Computed values

compound & symmetry & system & method & remark & result & observed \\
\hline
AuCaF5 & P-1 & +0.5% biaxial strain in the (001) plane & rSCAN & - & calculated smallest direct gap 2.938 eV & - \\
AlIrMgZr & F-43m & - & HSE06 hybrid DFT & - & calculated smallest direct gap 2.030 eV; hole mass (harmonic mean over directions) 0.561 m_e; shear modulus (Hill average) 70.80 GPa; Young's modulus (Hill average) 184.3 GPa; elastic constant C11 205.8 GPa; elastic constant C12 129.0 GPa & - \\
STeZn2 & R3m & - & HISS+SOC & - & calculated smallest direct gap 1.264 eV & - \\
K2LiGaF6 & Fm-3m & on the lattice of K2LiAlF6 & HSE06 hybrid DFT & - & calculated smallest direct gap 9.227 eV & - \\
AgAlTe2 & I-42d & +1.6% uniaxial strain along [110], other dimensions held & HSE06 hybrid DFT & - & calculated smallest direct gap 1.989 eV & unstrained AgAlTe2 (chalcopyrite, I-42d): band gap 2.2 eV \\
InO4Sb & C2/m & - & HSE06 hybrid DFT & - & calculated smallest direct gap 2.968 eV & - \\
KLuSe2 & P-3m1 & - & HSE06 hybrid DFT & - & calculated smallest direct gap 3.441 eV & - \\
W4SeTe7 & Cm & - & r2SCAN+rVV10 & - & calculated smallest direct gap 0.990 eV & - \\
SSe3Si2 & C2 & on the lattice of Ge2SSe3 & PBEsol0 & - & calculated smallest direct gap 4.056 eV & - \\
Bi2OS2 & P4/nmm & +3% biaxial strain in the (001) plane & rVV10 & - & calculated smallest direct gap 0.888 eV & Bi2OS2 (P4/nmm): optical gap 0.99 eV (from a Tauc plot that assumes a direct transition, at an unstated temperature, by diffuse reflectance, on a powder) \\
AgSSb & C2/m & at 3 GPa & r2SCAN meta-GGA & doubtful: the gap is so narrow that the bands may be crossed or inverted & calculated smallest direct gap 0.330 eV & - \\
Be3Se4Zn & P-43m & at 8 GPa & HSE06 hybrid DFT & - & calculated smallest direct gap 3.400 eV & - \\
AsMgNa & F-43m & - & r2SCAN0 & - & calculated smallest direct gap 2.693 eV & - \\
CsRbThGeS4 & P2/m & - & B1WC & - & calculated smallest direct gap 2.870 eV & - \\
STe3Zn4 & R3m & - & DD-PBE0+SOC & - & calculated smallest direct gap 1.013 eV & - \\
Cu2O & Pn-3m & -1.5% biaxial strain in the (111) plane & RS-DDH & - & calculated smallest direct gap 1.533 eV & unstrained Cu2O (cuprite, Pn-3m): band gap 2.1 eV \\
CaCdMg2O4 & Cmmm & +3% biaxial strain in the (001) plane, other dimensions held & DD-RSH-CAM & - & calculated smallest direct gap 5.445 eV & - \\
Au4Ga3Hf4In & P-43m & at 3 GPa & DD-r2SCANH & - & calculated smallest direct gap 0.854 eV & - \\
Al2SrTe4 & P4/nbm & -1% biaxial strain in the (110) plane & r2SCAN meta-GGA & - & calculated smallest direct gap 1.858 eV & - \\
Ca2MgSe3 & P-3m1 & on the lattice of Ca2MgS3 & MN12-SX & - & calculated smallest direct gap 4.056 eV & - \\
paratellurite (O2Te) & - & -3% biaxial strain in the (110) plane & HSE06 hybrid DFT & - & calculated smallest direct gap 4.120 eV & unstrained O2Te (alpha-O2Te (paratellurite), P41212): smallest direct gap 3.79 eV (powder, diffuse reflectance spectroscopy) \\
SiO2 & Ama2 & - & HSE06 hybrid DFT & - & calculated smallest direct gap 7.558 eV & SiO2 (P42/mnm): optical gap 8.75 eV (single crystal, 290 K, optical absorption threshold) \\
Rb2ZnSnTe4 & I-42m & - & PBE0 & - & calculated smallest direct gap 2.597 eV; shear modulus (Hill average) 9.66 GPa; Young's modulus (Hill average) 24.20 GPa; elastic constant C11 27.60 GPa; elastic constant C12 10.03 GPa; elastic constant C13 6.17 GPa & - \\
Ge3Si & R3m & - & HSE06 hybrid DFT & - & calculated smallest direct gap 1.136 eV & - \\
BeGe2MgP4 & I-4 & -1% biaxial strain in the (110) plane & SCAN0 & - & calculated smallest direct gap 2.652 eV & - \\
CaS & P63/mmc & -1% uniaxial strain along [11-20] & r2SCAN meta-GGA & - & calculated smallest direct gap 3.202 eV & unstrained CaS (Fm-3m): smallest direct gap 5.3 eV \\
NOV & P21/c & - & TASK & - & calculated smallest direct gap 0.978 eV & - \\
O5Ta2 & Cmmm & +1% biaxial strain in the (001) plane & DFT-LDA & - & calculated smallest direct gap 2.730 eV & unstrained O5Ta2 (Amm2): band gap 4.0 eV (powder, diffuse reflectance) \\
AgAsBa2 & Fm-3m & on the lattice of Sr2AgAs & HLE16 & - & calculated smallest direct gap 0.746 eV & - \\
O8Si2TaY & I-4 & - & PBE0 & - & calculated smallest direct gap 5.897 eV & - \\
Al2AsInP2 & P3m1 & +3% biaxial strain in the (10-10) plane & B1WC & - & calculated smallest direct gap 1.398 eV & - \\
MgPb2Se3 & P-3m1 & +2.4% biaxial strain in the (0001) plane, other dimensions held & B3LYP & - & calculated smallest direct gap 1.542 eV & - \\